First-principles data

Sc3C4 (P4/mnc) | r²SCAN | formation energy: -0.55 eV/atom
ZnGaSbTe (R3m, #160), wavelength: 248 | HSE | refractive index at 248 nm on HSE06's bands: 2.87 | birefringence at 248 nm on HSE06's bands: 0.260
Po3Se4 (C2/c) | r2SCAN+rVV10 | plasma frequency along a: 2.65 eV | plasma frequency along b: 3.52 eV | plasma frequency along c: 4.86 eV | highest plasma frequency of any direction: 4.94 eV
MgSb$_{2}$Se$_{2}$S$_{2}$ (P6$_{3}$mc, #186) | r2SCAN+rVV10 | shear modulus: 23 GPa | Young's modulus: 58 GPa
YSAG (yttrium scandium aluminum garnet) | r²SCAN | volume: 11.7 Å³/atom [expt.: volume 11.55 Å³/atom (diffraction)]
cesium ferrate (Cs$_{2}$FeO$_{4}$) (Pnma, #62) | r2SCANh | volume: 20.9 Å³/atom
CrSbSiO$_{6}$ (P$\bar{3}$1c, #163) | r2SCAN+U | magnetic moment: 0.00 μB/atom
Cu$_{2}$CdP$_{8}$ (C2/c, #15) | r2SCAN+rVV10 | bulk modulus: 75 GPa